DFT results

Calculations on MgAl2Te4 (Ama2, #40) with HSE06 yield a computed VBM–CBM gap of 1.75 eV.

Calculations on the (100) surface of La3Si2C2 (I4/mmm) (3.8 Å film) with LDA yield a computed VBM–CBM gap of 0.00 eV.

With DD-r²SCANH, we obtain for Cs4Pb2Cl4IBr3 (Amm2) (remark: doubtful: differences from other cells or methods may come from unequal k-meshes, smearings or other settings) a computed VBM–CBM gap of 4.50 eV.

With HISS, we obtain for Mn2Fe2Co (R3m, #160) a computed VBM–CBM gap of 0.00 eV.

Calculations on K4CuAgSbBi (Cm) with N12 yield a computed VBM–CBM gap of 0.84 eV.

Calculations on the (010) surface of Ti2NbMo3 (Amm2) (8.7 Å film) with r2SCAN yield a computed VBM–CBM gap of 0.00 eV.

With r2SCAN, we obtain for SrAg2GaS4(100) (I-42m, #121) (d_slab = 13.5 Å) a computed VBM–CBM gap of 0.00 eV.

Calculations on Mg3RhPt2In3 (P-62m, #189) with HSE06 yield a computed VBM–CBM gap of 0.00 eV.

Calculations on TiRu4Si3 (Pmmm, #47) with HSE06 yield a computed VBM–CBM gap of 0.00 eV.

Calculations on FeF2(010) (Pbcn, #60) (d_slab = 11.5 Å) with HSE06 (remark: not the ground state; doubtful) yield a computed VBM–CBM gap of 3.23 eV.

Calculations on Cu2GeSTe2(100) (Imm2, #44) (d_slab = 4.2 Å) with HSE06 yield a computed VBM–CBM gap of 1.64 eV.

Calculations on Sc2IrAg (Fm-3m, #225) with HSE06 yield a computed VBM–CBM gap of 0.00 eV.

With r2SCAN, we obtain for Ti2GaSi3(010) (Amm2, #38) (d_slab = 7.1 Å) a computed VBM–CBM gap of 0.00 eV.

With HSE06, we obtain for the (100) surface of AuAg8 (I4/mmm) (17.2 Å film) a computed VBM–CBM gap of 0.00 eV.

With rMS-RPBEl, we obtain for TiW2Mn(110) (F-43m, #216) (d_slab = 6.5 Å) a computed VBM–CBM gap of 0.00 eV.

Calculations on Ba2CuZn (R3m, #160) with HSE06 yield a computed VBM–CBM gap of 0.00 eV.

With HISS, we obtain for GaAl2N2P(11-20) (P3m1, #156) (d_slab = 6.7 Å) a computed VBM–CBM gap of 2.32 eV.

With LDA, we obtain for ZnAl2Se4 (I-42m) a computed VBM–CBM gap of 1.88 eV. In experiments on ZnAl2Se4 (I-4), the band gap is 3.52 eV (at 13 K, by optical spectroscopy, on a single crystal).

With r2SCAN, we obtain for a film with its surfaces parallel to the (110) planes of IrIn2 (thickness ≈ 9 Å, Sn substituted for the outermost In) a computed VBM–CBM gap of 0.00 eV.

Calculations on MnCo5Ga2(100) (I4/mmm, #139) (d_slab = 10.0 Å) with HSE06 yield a computed VBM–CBM gap of 0.00 eV.

Calculations on the (11-20) surface of InAl3As3Sb (P3m1) (8.3 Å film) with HSE06 yield a computed VBM–CBM gap of 1.98 eV.

With HSE06, we obtain for ordered Sn0.5Ge0.5Te(010) (Cm, #8) (d_slab = 4.3 Å) a computed VBM–CBM gap of 0.93 eV.

Calculations on a 2D form of orthorhombic CuGeO3 (1L) with HSE06+D3(BJ) (remark: not the ground state) yield a computed VBM–CBM gap of 3.37 eV. Experiment gives bulk CuGeO3 (orthorhombic chain germanate, Pmma) a band gap of 3.5 eV (optical absorption).

With HSE12s, we obtain for the (110) surface of TiNbVIr (F-43m) (6.5 Å film) a computed VBM–CBM gap of 0.00 eV.